Computed values

With revPBE, we obtain for NaNbS2 (space group P63/mmc) (+3% biaxial strain in the (10-10) plane) a cell volume per atom of 19.3 Å³/atom. In experiments on unstrained NaNbS2 (P63/mmc), the volume is 17.81 Å³/atom (diffraction).
With CHGNet 0.3.0 (machine-learned potential), we obtain for ZrTiN2O (space group Cm) a cell volume per atom of 11.3 Å³/atom.
With DFT (PBEsol), we obtain for ScV2N2I (space group P-6m2) a cell volume per atom of 13.6 Å³/atom.
Calculations on SnSi2 (space group Imma) with PET-MAD-S 1.6 (machine-learned potential) yield a cell volume per atom of 24.3 Å³/atom.
With DFT (PBE), we obtain for InCuO (space group Cmme) a cell volume per atom of 18.7 Å³/atom.
With optB88-vdW, we obtain for AuBiO2 (space group P4mm) a cell volume per atom of 15.9 Å³/atom.
With DFT (PBE), we obtain for Mg14SiBi (space group Amm2) a cell volume per atom of 22.7 Å³/atom.
Calculations on B1 yttrium bismuthide with DFT (PBE) yield a cell volume per atom of 31.7 Å³/atom.
Calculations on Ga4AsN3 (space group P-43m) with DFT (PBEsol) yield a cell volume per atom of 13.8 Å³/atom.
Calculations on Hf2S2TeSe (space group P3m1) ((0001) plane strained biaxially by -1.2%) with PBE+D3(BJ) yield a cell volume per atom of 23.5 Å³/atom.
Calculations on LaNdO3 (space group P3m1) ((0001) plane strained biaxially by -0.8%) with DFT-LDA yield a cell volume per atom of 14.8 Å³/atom.
Calculations on KBaPbNbO6 (space group F-43m) with DFT (PBEsol) yield a cell volume per atom of 14.2 Å³/atom.